According to GW (G0W0 from PBE), 3C-GaP has a calculated lowest direct band-gap energy E_dir of 2.683 eV. In the lab, GaP (F-43m) shows a smallest direct gap of 2.78 eV (E0 end point of the alloy series).
According to PBEsol, Cs2PdF6 (space group Fm-3m) (uniaxially strained by +1% along [111]) has a calculated lowest direct band-gap energy E_dir of 2.324 eV.
At the PBE0 level, Al2AsSb (space group R3m) (+3% uniaxial strain along [11-20]) shows a calculated lowest direct band-gap energy E_dir of 1.508 eV.
At the r²SCAN level, Li3VO4 (space group Pnma) shows a calculated lowest direct band-gap energy E_dir of 4.315 eV. Experiment gives Li3VO4 (Pmn21) an optical gap of 3.87 eV (single crystal, UV-visible transmission edge).
At the PBE0@PBE level, CdZnSn2O6 (space group R3) shows a calculated lowest direct band-gap energy E_dir of 3.711 eV.
At the PBEsol level, ordered W0.5Mo0.5O3 (space group Amm2) (under biaxial strain of -1% in the (001) plane) shows a calculated lowest direct band-gap energy E_dir of 1.499 eV.
According to HSE06@PBE, B3 AlP (uniaxially strained by +3.6% along [110]) has a calculated lowest direct band-gap energy E_dir of 3.634 eV. When unstrained AlP (F-43m) is measured, the smallest direct gap is 3.62 eV.
According to HSE06, ZrSnO4 (space group Cmmm) has a calculated lowest direct band-gap energy E_dir of 3.584 eV.
According to HSEsol, an ultrathin sheet of SnSSe has a calculated lowest direct band-gap energy E_dir of 1.814 eV.
According to LDA, cubic ZrO2 has a calculated lowest direct band-gap energy E_dir of 3.753 eV. In experiments on ZrO2 (monoclinic, P21/c), the smallest direct gap is 5.3 eV (electron energy loss spectroscopy).
At the LDA level, B6N5P (space group P-6m2) (pressurized to 4 GPa) (remark: doubtful: the gap is so narrow that the bands may be crossed or inverted) shows a calculated lowest direct band-gap energy E_dir of 0.127 eV.
At the HSE06@PBE level, Cs2HgTe2 (space group Pbam) shows a calculated lowest direct band-gap energy E_dir of 2.559 eV.
According to HSE06, an ultrathin sheet of BiAs3Se2Te4 has a calculated lowest direct band-gap energy E_dir of 1.402 eV.
According to HSE06, tetragonal TlSe (space group I4/mcm) has a calculated lowest direct band-gap energy E_dir of 0.914 eV. When it is measured, the smallest direct gap is 0.99 eV (in the basal plane, polarised optical measurement).
At the GW (G0W0 from PBE) level, K2SrH2Br2 (space group P4/mmm) shows a calculated lowest direct band-gap energy E_dir of 5.505 eV.
According to PBE, monoclinic WO3 (space group P21/c) has a calculated lowest direct band-gap energy E_dir of 1.279 eV. When it is measured, the smallest direct gap is 3.5 eV (direct optical gap, photoelectrochemical).